Simulation summary

When Ba3Au2 in R-3 is calculated with DFT-PBEsol, the unit-cell parameter c is 18.85 angstrom, the density ρ is 7.455 g/cm^3, the nearest-neighbor distance averaged over all atoms is 3.307 angstrom and the shortest Ba–neighbor distance in the first coordination shell is 3.294 angstrom.
When MoRu2Al in Fm-3m, cubic is calculated with DFT-PBEsol, the E_f is -0.29 eV/atom.
When bcc tantalum ([110]–[001] shear strain: +3.38%) is calculated with revPBE, the DOS near E_F (about ±0.2 eV) is 1.384 states/eV per atom, the mean Fermi velocity ⟨v_F⟩ is 5.694 10⁵ m/s, the E_strain is 4.712 meV/atom and the shear stress τ is 2.568 GPa.
When InGaO2 in R3m, rhombohedral is calculated with rev-vdW-DF2, the atomic volume is 16.3 Å³ per atom.
When Ga2S2Se in Imm2, orthorhombic ((100) in-plane biaxial strain of -1.2%) is calculated with GW (G0W0 from PBE), the theoretical band gap is 1.64 eV.
We ran PET-OMat-S (machine-learned potential) on hexagonal La2O2S in P-3m1 (+1.2% biaxial strain in the (11-20) plane) and found that its E_strain is 2.947 meV/atom and its mean in-plane normal stress in the tension-positive convention is 1.939 GPa.
We ran DFT-PBE on NbZrO4 in P4/nbm and found that its E_f is -2.88 eV/atom.
When Pt10Zn3Sn3 in Amm2, orthorhombic ((100) in-plane biaxial strain of -2.4%) is calculated with DFT-PBEsol, the longest center-to-vertex distance in the Zn coordination polyhedron is 3.115 angstrom and the ε_zz (z normal to the (100) plane) is 3.129 %.
When barium titanate (BaTiO3) in I4/m, tetragonal ((001) in-plane biaxial strain of -1%) is calculated with DFT-r2SCAN, the unit-cell parameter a is 12.47 angstrom, the unit-cell parameter c is 3.874 angstrom, the density ρ is 5.138 g/cm^3, the nearest-neighbor distance averaged over all atoms is 1.976 angstrom, the shortest O–neighbor distance in the first coordination shell is 1.803 angstrom and the longest center-to-vertex distance in the O coordination polyhedron is 1.995 angstrom. Measurements on unstrained BaTiO3 (phase not stated) find a density of 6.02 g/cm³ (with 0.45 wt% Fe2O3).
When HfSiC2 in P6_3mc, hexagonal is calculated with DFT-PBEsol, the frequency of the lowest Γ-point optical mode (negative values denote imaginary frequencies) is 45.75 cm-1.
When potassium plumbate (K2PbO3) in Cmcm, orthorhombic is calculated with HSE06@PBE, the theoretical band gap is 2.67 eV.
When CuSe in P4/nmm is calculated with DFT (LDA), the DOS near E_F (about ±0.2 eV) is 0.648 states/eV per atom.
When Ti5C2N3 in R-3m, rhombohedral is calculated with PET-MAD-S 1.6 (machine-learned potential), the G_Hill is 171.1 GPa, the VRH-averaged elastic modulus E is 420.8 GPa, the elastic stiffness constant C11 is 480.7 GPa, the elastic stiffness constant C12 is 144.6 GPa, the elastic stiffness constant C13 is 157.8 GPa and the elastic stiffness constant C33 is 451.9 GPa. When Ti5C2N3 (alloy, Fm-3m) is measured, the Young's modulus is 459 GPa (298 K, sound velocity). When TiC0.40N0.60 (rocksalt (B1), Fm-3m) is measured, the shear modulus is 200 GPa (ceramic, 300 K, surface Brillouin scattering).
When a two-dimensional crystal of tin selenide (SnSe) is calculated with DFT-r2SCAN (remark: doubtful: it relaxed to a cell whose proportions differ from the given one's by over 8%; without LO-TO splitting), the top zone-centre optical mode is 206 cm-1.
We ran CHGNet 0.3.0 (machine-learned potential) on Ti2GeO6 in C222 (-1.2% uniaxial strain along [100]) and found that its E_strain is 0.308 meV/atom and its uniaxial stress (tension positive) is -0.430 GPa.
We ran MACE-MPA-0 (machine-learned potential) on MgZnS2 in Cm and found that its atomic volume is 21.7 Å³ per atom.